Calculated properties

As measured, HfO2 (P21/c) has a shear modulus of 109.2 GPa (powder, sonic resonance at room temperature). As measured, HfO2 (monoclinic, P21/c) has a Young's modulus of 240 GPa (298 K). r²SCAN gives HfO2 (space group C2/m) a shear modulus of 56 GPa and a Young's modulus E of 151 GPa. r²SCAN+rVV10 predicts that BeNaP (space group P-6m2, No. 187) has a shear modulus of 38 GPa and a Young's modulus E of 93 GPa. r²SCAN predicts that AgCu₇ (space group Fm-3m, No. 225) has a shear modulus of 52 GPa and a Young's modulus E of 140 GPa. GGA-PBEsol gives AlCNSi (space group P3m1, No. 156) a shear modulus of 142 GPa and a Young's modulus E of 348 GPa. GGA-PBEsol predicts that Cu₂GaSr (space group R-3m, No. 166) has a shear modulus of 29 GPa and a Young's modulus E of 75 GPa. r²SCAN predicts that Sb₃Th₅ (space group P4/mmm, No. 123) has a shear modulus of 27 GPa and a Young's modulus E of 73 GPa. r²SCAN+rVV10 gives BaCuHP (space group P4/nmm, No. 129) a shear modulus of 33 GPa and a Young's modulus E of 83 GPa. r²SCAN gives I₃Li₆TaTe₄ (space group R3, No. 146) a shear modulus of 6 GPa and a Young's modulus E of 17 GPa. r²SCAN+rVV10 gives AsF₆Hg (space group R-3, No. 148) a shear modulus of 7 GPa and a Young's modulus E of 20 GPa. r²SCAN gives dinickel germanide (space group P-62m, No. 189) a shear modulus of 57 GPa and a Young's modulus E of 156 GPa. r²SCAN gives Ca₁₆N₃₂Sn₉TiZr₆ (space group C2/m, No. 12) a shear modulus of 112 GPa and a Young's modulus E of 273 GPa. r²SCAN+rVV10 predicts that F₈H₁₄Mg₁₁N₂O₂₀Zn (space group P1, No. 1) has a shear modulus of 26 GPa and a Young's modulus E of 66 GPa.